Computed values

Compound & Space group & Theory & V/N [Å³ per atom] & experimental value \\
\hline
LiLuO$_2$ & R$\bar{3}$m, No. 166 & r2SCAN meta-GGA & 11.5 & - \\
Mo$_2$TeS$_3$ & P3m1, No. 156 & r²SCAN+D4 & 19.8 & - \\
ScNiSi$_3$ & Cmmm, No. 65 & r2SCAN meta-GGA & 15.1 & - \\
NbIrB & Pnma, No. 62 & DFT (PBE) & 12.7 & - \\
TaPdTe$_5$ & Cmcm, No. 63 & r²SCAN+rVV10 & 28.1 & - \\
TaO & Fm$\bar{3}$m, No. 225 & r2SCAN meta-GGA & 11.1 & volume 10.81 Å³/atom (diffraction) \\
NaBeF$_3$ & P2$_1$2$_1$2$_1$, No. 19 & r²SCAN+rVV10 & 11.3 & - \\
Ti$_3$O & R$\bar{3}$c, No. 167 & r2SCAN meta-GGA & 13.7 & Ti3O (P-31c): volume 13.72 Å³/atom (diffraction) \\
LuScRu$_2$ & Fm$\bar{3}$m, No. 225 & r2SCAN meta-GGA & 17.3 & - \\
Ti$_2$FeC & I4mm, No. 107 & DFT (PBE) & 12.0 & - \\
Cu$_2$ZnGa & Fm$\bar{3}$m, No. 225 & DFT (PBEsol) & 12.6 & - \\
RuIrSi$_2$ & P2$_1$, No. 4 & r2SCAN meta-GGA & 13.2 & - \\
Rb$_2$Na$_3$Nb$_5$O$_{15}$ & R3c, No. 161 & r²SCAN+rVV10 & 12.6 & - \\
PdBeSi & F$\bar{4}$3m, No. 216 & r2SCAN meta-GGA & 14.2 & - \\
KC$_2$N$_3$ & P2/c, No. 13 & HSE06+D3 & 12.8 & KC2N3 (P21/c): volume 17.37 Å³/atom (diffraction) \\
Ba$_3$BN$_2$I$_3$ & P2$_1$/m, No. 11 & r²SCAN+rVV10 & 35.6 & - \\
MnWO4 & P2/c & r2SCAN meta-GGA & 11.4 & volume 11.53 Å³/atom (diffraction) \\
AcThBiSb & R3m, No. 160 & r²SCAN+rVV10 & 35.9 & - \\
Pb$_2$(CO$_3$)I$_2$ & P2$_1$/c, No. 14 & r²SCAN+rVV10 & 22.0 & - \\
LiVO$_3$ & R3c, No. 161 & r²SCAN+rVV10 & 9.3 & - \\
LaThN$_2$Br & C2/m, No. 12 & r²SCAN+rVV10 & 21.7 & - \\
K$_3$PtGe$_4$ & Pmmn, No. 59 & r²SCAN+rVV10 & 28.7 & - \\
Ba$_2$MoO$_6$Ti & Fm$\bar{3}$m, cubic & r2SCAN meta-GGA & 13.0 & - \\
Cd$_2$P$_3$I & C2/c, No. 15 & r²SCAN+rVV10 & 23.8 & Cd2P3I (Cc): volume 23.74 Å³/atom (diffraction) \\
Au$_2$PrSi$_2$ & I4/mmm, tetragonal & r2SCAN meta-GGA & 19.2 & volume 18.87 Å³/atom (diffraction) \\
Pb$_2$CdTeO$_6$ & R$\bar{3}$, No. 148 & r2SCAN meta-GGA & 14.1 & - \\
Pd$_6$Be & I222, No. 23 & r2SCAN meta-GGA & 14.4 & - \\
VGaAl2 & I-4m2 & r2SCAN meta-GGA & 14.3 & - \\
ScRhH$_3$ & Cmcm, No. 63 & DFT (PBEsol) & 8.5 & - \\
TlF-I & P4/nmm, No. 129 & rev-vdW-DF2 & 21.9 & volume 21.91 Å³/atom (diffraction) \\
NaHg$_2$AlBr$_6$ & P1, No. 1 & r²SCAN+rVV10 & 31.5 & - \\
Ba4OI6 & P63mc & r²SCAN+rVV10 & 39.3 & volume 38.89 Å³/atom (150 K, diffraction) \\